First-principles data

Formula	Symmetry	System	Functional	Remark	Static permittivity	measured
orthorhombic tridymite (silicon dioxide)	#20	-	PBE	-	4.0	SiO2 (amorphous): static permittivity = 3.9 (298 K)
MoSeTe	#160	under +4.5% shear between [1-100] and [0001]	PBE+D3(BJ)	-	17.9	-
15R-carborundum	-	ε_biax = +1% in the (0001) plane	r2SCAN	-	10.0	unstrained SiC (15R, R3m): static permittivity = 9.7 (in the basal plane)
MgZnO2	Pmn21	+0.8% biaxial strain in the (001) plane	PBE	-	7.9	-
aluminium arsenate	#82	at the lattice parameters of AlPO4	PBEsol	-	4.4	-
InGa2P3	#119	uniaxial [100] strain of -1.2%	PBEsol	doubtful	13.3	-
Cd4S3Se	#156	-	PBE	doubtful	10.5	-
GaAlN2	#156	-	PBEsol	-	9.4	-
tetragonal BaTiO3	P4mm	-2% biaxial strain in the (001) plane	PBEsol	-	69.4	unstrained BaTiO3 (P4mm): static permittivity = 1700 (poled ceramic)
ScCu2InO4	C2/m	+3% uniaxial strain along [001], other dimensions held	PBEsol	doubtful	12.1	-
w-boron nitride	-	ε_biax = +1% in the (0001) plane	r2SCAN	-	7.0	unstrained BN (phase not stated): static permittivity = 7.1
trilithium nitride	#191	-	LDA	-	10.8	static permittivity = 6 (along c, infrared reflectivity)
periclase (magnesia)	-	biaxially strained by +2.4% in the (111) plane, cell otherwise fixed	PBE	-	12.7	unstrained MgO (Fm-3m): static permittivity = 9.65
Al4As3P	P-43m	-	PBE	-	11.3	-
InAl2PAs2	#119	under 2 GPa pressure	PBEsol	doubtful	12.4	-
LiBiO2	P4mm	+3% biaxial strain in the (100) plane	PBE+D3(BJ)	-	19.3	-
ZrSiC2	#160	-	r2SCAN	-	18.3	-
Ge3SiO8	#65	ε_biax = +1% in the (100) plane	PBE	-	15.5	-
BaCaFeH6	#216	-	PBEsol	doubtful	15.0	-
AlBP2	#115	-	RPBE+D3	doubtful	10.9	-
aluminium oxide	#160	under uniaxial strain of +2.4% in the [0001] direction, other dimensions fixed	PBE	-	19.8	unstrained Al2O3 (phase not stated): static permittivity = 9 (293 K, at 60 Hz)
Ga2AlN3	#44	under uniaxial strain of +2% in the [010] direction, other dimensions fixed	PBEsol	-	10.0	-
Hf2GeSiO8	#35	-	PBEsol	-	28.4	-
rutile titania	#136	ε_biax = -1% in the (001) plane	r2SCAN	-	286.9	unstrained TiO2 (rutile, P42/mnm): static permittivity = 90 (microwave substrate)
Si2GeN4	#1	-	r2SCAN	-	8.1	-
TiSiC2	#156	ε_biax = +1% in the (0001) plane	r2SCAN	-	17.6	-
SnSiO4	#216	under 1.5 GPa pressure	PBEsol	-	4.4	-
C3Si	#115	ε_biax = +1% in the (001) plane	RPBE	-	8.8	-
InGa2ScN4	P3m1	+1% uniaxial strain along [0001]	PBEsol	doubtful	12.3	-
diberyllium carbide	#225	ε_biax = +0.8% in the (110) plane	PBEsol	-	14.8	-
Cs2YAgF6	#225	-	r2SCAN	-	10.3	-
CaMg2Sb2	#164	biaxially strained by +1.5% in the (0001) plane, cell otherwise fixed	PBEsol	doubtful	17.7	-